Computed values

We ran GGA-PBE on dyscrasite (Ag3Sb) [No. 25] ((100) biaxial strain, ε_∥ = +2%, ε_⊥ = 0) and found that its electronic density of states near the Fermi level (within about 0.2 eV) is 0.323 states/eV per atom and its average in-plane stress (tensile positive) is 2.966 GPa. When rhombohedral Ti4MoN5 [No. 166] (-1.5% [0001] uniaxial strain) is calculated with GGA-PBEsol, the volume is 9.4 Å³/atom. When trigonal ordered W0.5Mo0.5N [No. 156] (biaxially strained by +0.75% in the (11-20) plane) is calculated with AM05, the volume is 11.6 Å³/atom. We ran GGA-PBE on Ti2ReRu [Fm-3m] and found that its electronic density of states near the Fermi level (within about 0.2 eV) is 0.747 states/eV per atom and its Fermi-surface average of v_F is 4.511 10⁵ m/s. We ran PET-OMat-S+D3(BJ) (machine-learned potential) on SnBi2Sb2Te7 [P-3m1] (at 1 GPa) and found that its volume is 31.7 Å³/atom. We ran r²SCAN on PbGe2Se3 [Immm] and found that its volume is 24.7 Å³/atom. We ran EAM (force field) on hexagonal Co6PtNi [No. 187] (-1% [11-20] uniaxial strain) and found that its ΔE vs. the undeformed cell is 0.586 meV per atom and its tension-positive uniaxial stress is -1.706 GPa. In experiments on SiC (3C, F-43m), the smallest direct gap is 6.0 eV (298 K). When 2H-carborundum [No. 186] is calculated with PBE0, the calculated minimum direct energy gap is 5.782 eV. We ran PET-OMat-S (machine-learned potential) on monoclinic CdHg5S6 [No. 6] (biaxially strained by -0.75% in the (001) plane) and found that its volume is 26.6 Å³/atom. We ran PBE+D3 on orthorhombic K2CuSb [No. 63] and found that its calculated energy band gap is 1.10 eV. When orthorhombic Rb2Ag2Ti2PN3 [No. 42] is calculated with GGA-PBEsol, the calculated density is 4.531 g/cc, the average nearest-neighbor distance is 2.264 Å, the unit-cell edge length a is 7.645 Å, the lattice parameter b is 7.711 Å, the unit cell dimension c is 13.81 Å and the mean Ag-site bond distance (CN = 4) is 2.224 Å. When SrInGe [Pnma] (+1% uniaxial strain along [100]) is calculated with GGA-PBEsol, the maximum first-shell bond length around strontium is 3.775 Å and the ⟨ε_⊥⟩ is -0.188 %. As measured, unstrained Zr0.5Ti0.5O2 (zirconium titanate, Zr/Ti disordered, Pbcn) has a highest zone-centre phonon of 790 cm⁻¹ (powder, Raman spectroscopy). When tetragonal ordered Zr0.5Ti0.5O2 [No. 119] (biaxially strained by +1% in the (001) plane) is calculated with r²SCAN (remark: without LO-TO splitting), the highest phonon wavenumber at q = 0 (without LO–TO splitting) is 641 1/cm. We ran r2SCAN+rVV10 on hexagonal ordered W0.75Mo0.25Te2 [No. 187] and found that its calculated density is 8.985 g/cc, its average nearest-neighbor distance is 2.722 Å, its unit-cell edge length a is 3.540 Å, its unit cell dimension c is 28.41 Å and its mean Te-site bond distance (CN = 3) is 2.722 Å. When hexagonal TiCo [No. 187] is calculated with GGA-PBEsol, the volume is 12.9 Å³/atom. We ran r²SCAN on cubic caesium antimonide [No. 225] (pressure: 2 GPa) and found that its frequency of the lowest Γ-point optical mode (negative values denote imaginary frequencies) is 56.47 1/cm. We ran HSE on trigonal InAlPSb [No. 156] and found that its calculated minimum direct energy gap is 0.785 eV. When orthorhombic magnesium silicon nitride [No. 33] is calculated with GGA-PBEsol, the directionally averaged hole effective mass (harmonic mean) is 1.401 mₑ. When rhombohedral BiAlO3 is calculated with HSE, the calculated minimum direct energy gap is 4.013 eV. When rhombohedral MnZnHf2O6 [No. 146] is calculated with PET-OMat-S (machine-learned potential), the B_0 is 145 GPa. When monoclinic ordered In0.5Ga1.5O3 [No. 8] is calculated with GGA-PBE, the formation enthalpy is -1.76 eV atom⁻¹. When cubic Cs4ZnCl6 [No. 229] is calculated with TPSS, the directionally averaged hole effective mass (harmonic mean) is 2.801 mₑ. We ran PET-OMat-S (machine-learned potential) on cubic Sc3SnGe [No. 221] and found that its B_0 is 63 GPa. Experimentally, Nb2SnO6 (C2/c) at ambient pressure has a band gap of 2.4 eV. When Nb2SnO6 [P-3m1] (at 6 GPa) is calculated with PBE0@PBE, the calculated energy band gap is 2.57 eV. When SnZnSe2 [I4/mcm] is calculated with GGA-PBEsol, the electronic density of states near the Fermi level (within about 0.4 eV) is 0.425 states/eV per atom. When ZrSiGe2 [P3m1] is calculated with PET-MAD-S 1.6 (machine-learned potential), the volume is 25.3 Å³/atom. When trigonal NbZr2Al3N6 [No. 156] is calculated with GGA-PBE, the electronic density of states near the Fermi level (within about 0.4 eV) is 0.194 states/eV per atom. We ran r²SCAN on cubic KCaZrBiO6 [No. 216] (remark: doubtful) and found that its directionally averaged hole effective mass (harmonic mean) is 1.407 mₑ. Measurements on unstrained RuSb2 (Pnnm) find a volume of 21.05 Å³/atom (diffraction). When marcasite-type ruthenium diantimonide (biaxially strained by +1.2% in the (001) plane) is calculated with PET-MAD-S 1.6+D3(BJ) (machine-learned potential), the volume is 21.6 Å³/atom. We ran optB88-vdW on monoclinic CoRu [No. 11] (lattice fixed to that of CoFe) (remark: doubtful) and found that its Fermi-surface average of v_F is 2.739 10⁵ m/s. We ran GGA-PBE on monoclinic Ti3PtSi4 [No. 6] (remark: doubtful: it includes the strain energy of another functional's geometry) and found that its formation enthalpy is -0.58 eV atom⁻¹. When monoclinic TiNbN2 [No. 12] (uniaxially strained by +1.6% along [100], zero transverse strain) is calculated with DFT-LDA, the calculated energy band gap is 0.00 eV.